As5 Cu1 In2 Si2 in P1 | HSE06 hybrid DFT | calculated direct gap Eg^dir 1.05 eV | calculated density 5.12 g/cm³
F3 Mo1 Na3 O3 in R3 | HSE06 hybrid DFT | calculated direct gap Eg^dir 5.75 eV
Br6 Cd1 Cs2 Sr1 in R-3m | HSE06 hybrid DFT | calculated direct gap Eg^dir 4.46 eV
Al1 B2 Na1 O5 in P1 | HSE06 hybrid DFT | calculated direct gap Eg^dir 6.73 eV
Na2 S2 in Pnnm | r2SCAN meta-GGA | calculated direct gap Eg^dir 1.99 eV
Ba4 Cl1 F1 N2 in R-3m | HSE06 hybrid DFT | calculated direct gap Eg^dir 1.87 eV
Cs2 F6 In1 Li1 in Fm-3m | HSE06 hybrid DFT | calculated direct gap Eg^dir 7.74 eV
Br2 Pt1 in Pnnm | HSE06 hybrid DFT | calculated direct gap Eg^dir 2.60 eV
LuOAt in C2/m | HSE06 hybrid DFT | calculated direct gap Eg^dir 3.25 eV
Cd1 H6 Ir1 K1 in F-43m | HSE06 hybrid DFT | calculated direct gap Eg^dir 4.62 eV
Mg2NF in I41/amd | HSE06 hybrid DFT | calculated direct gap Eg^dir 3.75 eV
C2 Cs2 Pd1 in P-3m1 | HSE06 hybrid DFT | calculated direct gap Eg^dir 2.61 eV
Ag3 I1 S3 Te1 in R3m | HSE06 hybrid DFT | calculated direct gap Eg^dir 1.92 eV
Br1 Cl2 Ga1 in C2/m | HSE06 hybrid DFT | calculated direct gap Eg^dir 5.13 eV
As1 Rb1 in P3_121 | r2SCAN meta-GGA | calculated direct gap Eg^dir 1.29 eV
Na1 P1 Sn1 in P6_3mc | HSE06 hybrid DFT | calculated direct gap Eg^dir 1.51 eV
Hg1 Kr3 in P6_3/mmc | HSE06 hybrid DFT | calculated direct gap Eg^dir 5.52 eV
K4HgP2 in R-3m | HSE06 hybrid DFT | calculated direct gap Eg^dir 1.77 eV
Bi1 O3 Sb1 in F-43m | HSE06 hybrid DFT | calculated direct gap Eg^dir 3.88 eV
Cs3 F5 Pd1 in P4/mmm | HSE06 hybrid DFT | calculated direct gap Eg^dir 4.55 eV
Sr3SiO in Pnma | HSE06 hybrid DFT | calculated direct gap Eg^dir 0.76 eV | calculated density 3.98 g/cm³ | formation energy with respect to competing phases -13 meV per atom [lab value: optical gap 0.84 eV (from a Tauc plot for a direct gap, at room temperature, by diffuse reflectance, on a pressed powder)]
Hf2Pd2GaBi in P-4m2 | r2SCAN meta-GGA | calculated direct gap Eg^dir 0.29 eV
Au1 Na1 O2 in C2/m | HSE06 hybrid DFT | calculated direct gap Eg^dir 3.49 eV | calculated density 7.70 g/cm³ | formation energy with respect to competing phases -107 meV per atom
B1 C1 N1 in Imm2 | HSE06 hybrid DFT | calculated direct gap Eg^dir 1.22 eV